DFT results

Task: estimate the DFT-PBEsol result for the rhombohedral Cu₂Sn₃ (0001) surface [R-3c] (5.2 Å thick film).
Answer: E_vac − EF 4.14 eV

Task: estimate the optB88-vdW result for the tetragonal CaY₂As₂ (100) surface [P4/mbm] (7.8 Å thick film).
Answer: near-Fermi-level density of states (DOS, window half-width ≈ 0.2 eV) 0.495 states/eV per atom

Task: estimate the DFT-r2SCAN result for La3Ru2 [R-3c].
Answer: a-axis lattice constant 7.276 Å and lattice constant c 18.75 Å

Q: What does DFT-PBEsol give for TiMo6 [Fmmm]?
A: The elastic-constant Debye temperature TD is 442.6 K.

Task: estimate the r²SCAN+SOC result for neutral Sc on the Pt site (ScPt) (11-fold site) in tetragonal ScPt₅P [P4/mmm] (28-atom simulation cell).
Answer: near-Fermi-level density of states (DOS, window half-width ≈ 0.4 eV) 0.303 states/eV per atom

Q: What does DFT (LDA) give for the tetragonal AgHg₂BSe₄ (100) surface [I-4] (11.5 Å thick film)?
A: The VBM depth below vacuum is 5.52 eV.

Q: What does DFT-HSE06 give for a neutral missing Si atom (VSi) in monoclinic ordered Ge₀.₈₇₅Si₀.₁₂₅ [Pm] (32-atom supercell, Si-rich conditions) (remark: doubtful: it includes the strain energy of another functional's geometry)?
A: The E_form is 3.12 eV.

Q: What does DFT-PBEsol give for the tetragonal Sr₅Ca (101) surface [P4/mmm] (13.2 Å thick film)?
A: The near-Fermi-level density of states (DOS, window half-width ≈ 0.2 eV) is 1.332 states/eV per atom.

Q: What does DFT-PBEsol give for the cubic SrMgLaIn (110) surface [F-43m] (14.0 Å thick film)?
A: The E_vac − EF is 3.21 eV.

Q: What does DFT-r2SCAN give for the (11-20) surface of Mg2Pd3Sn2 [R3m] (6.7 Å film)?
A: The E_surf is 1.02 J/m².

Task: estimate the DFT-r2SCAN result for Al incorporated on the Ge sublattice (AlGe) in tetragonal LaIr₂SnGe [P4/nmm] (1/8 substitution).
Answer: near-Fermi-level density of states (DOS, window half-width ≈ 0.4 eV) 0.553 states/eV per atom

Q: What does DFT-PBEsol give for a (10-10) film of Hf2Ni4ZnGa (about 10 Å thick)?
A: The near-Fermi-level density of states (DOS, window half-width ≈ 0.2 eV) is 0.577 states/eV per atom.

Task: estimate the WC result for monoclinic InGa₅PAs₅ [Cm].
Answer: heat of formation -0.30 eV per atom

Task: estimate the rSCAN result for triclinic MgAgPdAl₂ [P-1].
Answer: near-Fermi-level density of states (DOS, window half-width ≈ 0.4 eV) 0.253 states/eV per atom

Q: What does DFT-r2SCAN give for a neutral missing Ge atom (VGe) in tetragonal hafnium germanate [P4/nbm] (48-atom simulation cell)?
A: The computed width of the largest electronic gap close to EF is 3.061 eV and the computed electronic gap between occupied and empty levels is 0.000 eV.

Q: What does PET-MAD-S 1.6 (machine-learned potential) give for orthorhombic Zr₃Pt₃ZnGa₂ [Amm2]?
A: The incompressibility is 158 GPa.

Task: estimate the DFT-r2SCAN result for Zr incorporated on the Nb sublattice (ZrNb) in orthorhombic TiNbWO₈ [Amm2] (1/4 substitution) (remark: doubtful: two programs disagree under PBEsol).
Answer: near-Fermi-level density of states (DOS, window half-width ≈ 0.4 eV) 0.270 states/eV per atom, net spin magnetization integrated over the cell 4.995 μB and largest on-site spin moment 0.866 μB

Task: estimate the DFT (LDA) result for Ag incorporated on the Rh sublattice (AgRh) (12-fold site) in tetragonal Rh₃Al [P4/mbm] (1/24 substitution).
Answer: near-Fermi-level density of states (DOS, window half-width ≈ 0.4 eV) 0.859 states/eV per atom

Q: What does DFT (LDA) give for a 2D form of orthorhombic germanium monoxide [Imm2] (thickness 1 layer)?
A: The electron affinity χ is 3.25 eV.

Task: estimate the BEEF-vdW result for Sn incorporated on the Ga sublattice (SnGa) in tetragonal CaPtPdGa₂ [I-4m2] (1/10 substitution) (remark: doubtful: it includes the strain energy of another functional's geometry).
Answer: substitution energy E_sub 0.43 eV

Experiment gives MgTe (P63mc) a volume of 32.42 Å³/atom (diffraction).
Task: estimate the DFT-HSE06 result for rock-salt magnesium telluride.
Answer: volume per atom 26.1 Å3/atom

Q: What does DFT-r2SCAN give for the monoclinic ordered InP₀.₅Sb₀.₅ (100) surface [C2] (10.9 Å thick film)?
A: The electron affinity χ is 3.99 eV.

Q: What does DFT-PBEsol give for a neutral missing Al atom (VAl) (site 2 of 5) in rhombohedral Ni₂CuAl₅ [R3m] (32-atom simulation cell)?
A: The near-Fermi-level density of states (DOS, window half-width ≈ 0.4 eV) is 0.492 states/eV per atom.

Q: What does DFT-HSE06 give for monoclinic Mg₃ZnHf₄N₈ [C2]?
A: The crystallographic density Dx is 7.237 g cm⁻³, the average nearest-neighbor distance ⟨dNN⟩ is 2.060 Å, the a-axis lattice constant is 6.774 Å, the unit-cell edge length b is 9.642 Å, the lattice constant c is 6.776 Å and the β (conventional cell) is 90.03 deg.